Calculated properties

Calculations on HgSiN₂ (11-20) (P3m1, trigonal) (6.3 Å film) with DFT (r2SCAN) (remark: doubtful: the cells may differ in a second way, such as a distortion that only some of them made, so their differences needn't come from the stated change) yield a calculated smallest direct gap of 2.137 eV. Calculations on Mg4Zn4Te5Se3 (Pm) with DFT-PBE yield a formation energy of -0.74 eV/atom. Calculations on In₅PAs₃Sb (Cm, monoclinic) with PBE0 yield a calculated widest gap near the Fermi level of 0.765 eV and a calculated gap between filled and empty levels of 0.765 eV. With rev-vdW-DF2, we obtain for 1T-PtS₂ a volume of 18.1 Å³/atom. In the lab, it shows a volume of 18.26 Å³/atom (diffraction). Calculations on the neutral Y self-interstitial in AlYO₃ (R32, rhombohedral) (40-atom cell) with DFT (r2SCAN) yield a largest shift of a host atom of 1.145 Å. Calculations on GaAl₅Nb₂ (C222, orthorhombic) with MACE-MPA-0 (machine-learned potential) yield a bulk modulus of 160 GPa. Calculations on a sheet of WMoSSe3 (Cm) (1 layer) with r²SCAN+D3(BJ) (remark: doubtful) yield an ionization energy of 5.40 eV. With DFT (r2SCAN), we obtain for TaSi₃C₄ (11-20) (P3m1, trigonal) (6.3 Å film) a calculated band gap of 0.69 eV. Calculations on KLiSe (P4/nmm) with DFT-PBEsol yield a lattice constant a of 4.454 Å and a lattice constant c of 7.184 Å. Measurements on it find a = 4.517, c = 7.241 Å (diffraction). Calculations on a sheet of NbSeTe (P63mc) (5 layers) with PBE+rVV10L yield a density of states within about 0.2 eV of the Fermi level of 1.014 states/eV per atom. Calculations on InBPSb (R3m, rhombohedral) with PW91 (remark: doubtful) yield a calculated widest gap near the Fermi level of 0.606 eV and a calculated gap between filled and empty levels of 0.606 eV. Calculations on Hf3S2Se2Te2 (C2) with rVV10 yield a formation energy of -1.23 eV/atom. With DFT (r2SCAN), we obtain for NiCoSi₄ (P4/mmm, tetragonal) a shear modulus (Hill average) of 96.46 GPa, a Young's modulus (Hill average) of 247.3 GPa and an energy of mixing from NiSi2 and CoSi2 in the Fm-3m structure of -49.91 meV/atom. With DFT-PBEsol, we obtain for Ta₃CN₂ (010) (Amm2, orthorhombic) (13.5 Å film) a work function of 4.67 eV. With PET-OMat-S (machine-learned potential), we obtain for a neutral missing Co atom (site 2 of 2) in Ni₂CoRuGe₄ (Pm, monoclinic) (32-atom cell, from the pure elements) a formation energy of 0.93 eV. With DFT (LDA), we obtain for a neutral As-on-In antisite defect in In₂Pt₁₀AsP (Pmmm, orthorhombic) (28-atom cell) a density of states within about 0.4 eV of the Fermi level of 0.313 states/eV per atom. With DFT-PBE, we obtain for PtTe (11-20) (R-3m, rhombohedral) (4.0 Å film) a work function of 4.50 eV. Calculations on SnSi₂ (110) (I4/mmm, tetragonal) (4.7 Å film) with vdW-DF-cx yield a calculated band gap of 0.00 eV. Calculations on SnCdP₂ (11-20) (P3m1, trigonal) (8.3 Å film) with WC (remark: doubtful: it includes the strain energy of another functional's geometry) yield a surface energy of 0.50 J/m2. With PBE+D3, we obtain for AgNaK₄Cl₆ (Cmmm, orthorhombic) (remark: doubtful: it includes the strain energy of another functional's geometry) a formation energy of -1.81 eV/atom. Calculations on In2Ga2Al2Sb5As (Pm) with PET-OMat-S+D3(BJ) (machine-learned potential) yield a shear modulus (Hill average) of 25.10 GPa, a Young's modulus (Hill average) of 64.33 GPa, a highest zone-centre vibration of the computed cell of 320.0 cm⁻¹, an energy of mixing from InGaAlAs3 and InGaAlSb3 in the Pm structure of 16.54 meV/atom, a Poisson's ratio (Hill average) of 0.282 and a Vickers hardness (empirical estimate) of 3.789 GPa. Calculations on monoclinic TaInO₄ with HSE06@PBE yield a calculated band gap of 5.43 eV. With PET-OMAD-S (machine-learned potential), we obtain for a neutral Ta vacancy (site 1 of 3) in TaNbC2 (P3) (36-atom cell, from the pure elements) a formation energy of 8.38 eV. With optB88-vdW, we obtain for RuIrO₄ (Cmmm, orthorhombic) a volume of 10.8 Å³/atom. Calculations on Si substituting for Sb in Ge2SbGaTe5 (P3m1) (1 in 4) with rev-vdW-DF2 yield a substitution energy of 0.56 eV. With HSE06@PBE, we obtain for MgSiO₃ (100) (C2/m, monoclinic) (15.5 Å film) a calculated band gap of 5.10 eV. Measurements on bulk MgSiO3 (enstatite, Pbca) find a band gap of 8.8 eV (300 K, normal-incidence specular reflectance). With DFT (r2SCAN), we obtain for the (010) surface of InGa2AlP4 (Cm) (7.8 Å film) a calculated smallest direct gap of 2.191 eV. Calculations on AlInPAs (11-20) (P3m1, trigonal) (6.2 Å film) with DFT-PBE yield an ionization energy of 5.32 eV. With DFT-PBE, we obtain for Al₂RuNi (P4/mmm, tetragonal) a density of states within about 0.4 eV of the Fermi level of 0.284 states/eV per atom and a highest zone-centre vibration of the computed cell of 394.3 cm⁻¹. Calculations on a Se dopant on a Te site (next to 3 Pt) in PdPtTe₄ (P-3m1, trigonal) (1 in 16) with DFT-PBEsol yield a density of states within about 0.4 eV of the Fermi level of 0.435 states/eV per atom. With DFT (r2SCAN), we obtain for a neutral missing C atom in Si₄Ge₃C (P-43m, cubic) (64-atom cell, from the pure elements) a formation energy of 2.05 eV. Calculations on a Ge dopant on an Al site in AlGaO₃ (R3c, rhombohedral) (12.5% Ge) with DFT-PBEsol yield a lattice constant a of 4.928 Å, a lattice constant c of 13.28 Å, a mean distance from the doped site to its 6 nearest neighbours of 2.023 Å and a change in volume per atom of 2.188 %.